{"formula": "SrBaO₂", "sg": "No. 166", "xc": "AM05", "atomic volume [Å^3/atom]": 27}
{"formula": "hcp Pt", "xc": "GFN1-xTB (tight binding)", "remark": "doubtful: it relaxed to a cell whose proportions differ from the given one's by over 8%", "elastic stiffness c44 [GPa]": 4.98}
{"formula": "Nb₂BiCsO₇", "sg": "No. 123", "xc": "PW91", "remark": "doubtful: it includes the strain energy of another functional's geometry", "formation energy from the elements [eV atom⁻¹]": -2.3}
{"formula": "6H-SiC", "sg": "P63mc", "case": "-2% biaxial strain in the (0001) plane", "xc": "GFN1-xTB (tight binding)", "atomic volume [Å^3/atom]": 11, "experiment": "unstrained SiC (6-layer polytype, P63mc): volume 10.36 Å³/atom (diffraction)"}
{"formula": "TaAlBa₂O₆", "sg": "No. 123", "case": "(001) plane strained biaxially by -2%", "xc": "PBEsol", "strain-induced change in total energy [meV/atom]": 12.18, "avg. in-plane stress (+ = tension) [GPa]": -7.664}
{"formula": "Al₂SbAs", "sg": "No. 31", "xc": "PBE", "atomic volume [Å^3/atom]": 27}
{"formula": "hcp Rh", "sg": "P63/mmc", "xc": "r²SCAN", "remark": "doubtful", "avg. Fermi velocity vF [10⁵ m/s]": 3.916}
{"formula": "CoMnNa₂As₂", "sg": "No. 115", "xc": "r²SCAN", "magnetic moment [Bohr magnetons per atom]": 0.8}
{"formula": "Mn₂SbPSe₆", "case": "atomically thin sheet", "xc": "revPBE", "largest local magnetic moment (spin contribution) [μB]": 3.707}
{"formula": "Nb₂Li₁₆N₈O", "sg": "No. 148", "case": "(0001) plane strained biaxially by +1.6%", "xc": "PBE", "out-of-plane strain ε⊥ for the (0001) orientation [%]": -1.213}
{"formula": "OsSbS", "sg": "No. 14", "xc": "PBEsol", "calculated bandgap [eV]": 1.1, "experiment": "band gap 1.2 eV (thermal gap, from data above 700 K, resistivity vs temperature)"}
{"formula": "alpha-BiB₃O₆", "xc": "mBJ", "average electron effective mass [m_e]": 1.25}
{"formula": "GeNbCSn", "sg": "No. 160", "xc": "LAK", "calculated bandgap [eV]": 0.0}
{"formula": "Al₂Ga₃InN₆", "sg": "No. 8", "case": "(010) plane strained biaxially by +3%", "xc": "PET-OMat-S (machine-learned potential)", "strain-induced change in total energy [meV/atom]": 22.83, "avg. in-plane stress (+ = tension) [GPa]": 9.882}
{"formula": "Ge₂TeSe", "case": "atomically thin sheet", "xc": "HSE06@PBE", "calculated direct gap Eg,dir [eV]": 1.210}
{"formula": "Ga₃P₂N", "sg": "No. 9", "case": "+3% [100] uniaxial strain", "xc": "PET-MAD-S 1.6 (machine-learned potential)", "strain-induced change in total energy [meV/atom]": 8.083, "σ_uniaxial (tensile > 0) [GPa]": 5.071}